tetragonal TiNi₄ (space group I4/m), (110) surface plane, 15.9 Å thick film by r2SCAN+rVV10 → density of states within about 0.2 eV of the Fermi level 1.135 states/eV per atom
monoclinic MgPt₅Pd₂ (space group C2/m), Ag_Pd, site fraction 1/8 by hybrid DFT (HSE06) → density of states within about 0.4 eV of the Fermi level 0.633 states/eV per atom
cubic Zr₄Co₇Ge₆ (space group Im3̄m), Ni_Ge, site fraction 1/12 by DFT (r2SCAN) → density of states within about 0.4 eV of the Fermi level 0.490 states/eV per atom
Y4PtIn3, (110) film, about 10 Å thick (on the ordered crystal's own axes) by DFT (r2SCAN) → work function 3.43 eV
GaAl2PSb2 (space group Cm), neutral Sb interstitial, 30-atom cell by DFT (r2SCAN) → largest shift of a host atom 1.478 Å
monoclinic TiV₆Mn₂ (space group C2/m) by DFT (PBEsol) (remark: without LO-TO splitting) → top optical phonon 328 cm⁻¹
trigonal TiMo₃C₂N₂ (space group P3m1), P_C (next to 3 Mo and 3 Ti), site fraction 1/8 by BEEF-vdW → density of states within about 0.4 eV of the Fermi level 0.406 states/eV per atom, spin polarisation near the Fermi level -9.50 %, net spin moment of the cell 2.581 μB, largest spin moment on one atom 0.469 μB
rutile VO2 (space group P42/mnm), (110) surface, 6.4 Å film by DFT (r2SCAN) → mean distance to the nearest neighbour 1.804 Å, distance between the film's outermost nuclei 5.963 Å, shortest distance between two atoms 1.739 Å
hexagonal Sb2Te (space group P-3m1), Nb substituting for Sb (site 3 of 3), 1 in 24 by hybrid DFT (HSE06) (remark: doubtful: it includes the strain energy of another functional's geometry) → substitution energy 2.23 eV
hexagonal Ti₄SnBiN₂ (space group P6̄m2), (112̄0) surface plane, 8.0 Å thick film by hybrid DFT (HSE06) (remark: doubtful: it includes the strain energy of another functional's geometry) → surface energy 1.31 J/m²
rhombohedral CaCu₂Al (space group R3̄m), (112̄0) surface plane, 12.6 Å thick film by SOGGA → density of states within about 0.2 eV of the Fermi level 0.580 states/eV per atom
triclinic BaCrP₂O₇ (space group P1̄) by hybrid DFT (HSE06) → lattice constant a 5.363 Å, lattice constant b 7.464 Å, lattice constant c 7.595 Å, density 4.096 g/cm³, mean distance to the nearest neighbour 1.671 Å, mean distance from Cr to its 4 nearest neighbours 2.047 Å [experiment: a = 5.382, b = 7.271, c = 7.589 Å (diffraction, on the paper's own axes)]
monoclinic Cd₂OS (space group Cm), Se_S (site 1 of 2), with 25% selenium by DFT (LDA) → calculated gap between filled and empty levels 0.000 eV
monoclinic Ti₄CrCN₄ (space group C2/m) by hybrid DFT (HSE06) (remark: not the ground state; doubtful: the average over energy may be far from the value at the Fermi level itself, and can even change the other way) → density of states within about 0.4 eV of the Fermi level 0.251 states/eV per atom
tetragonal Sc₅IrZn₄ (space group P4/mmm), (101) surface plane, 12.8 Å thick film by BEEF-vdW (remark: doubtful: it includes the strain energy of another functional's geometry) → surface energy 1.51 J/m²
CuPt-ordered Ga2PAs (space group R3m), neutral Li interstitial, 28-atom cell by DFT (PBEsol) → calculated widest gap near the Fermi level 0.987 eV, calculated gap between filled and empty levels 0.000 eV [experiment: undoped Ga2PAs (alloy, F-43m): band gap 2.0 eV (300 K)]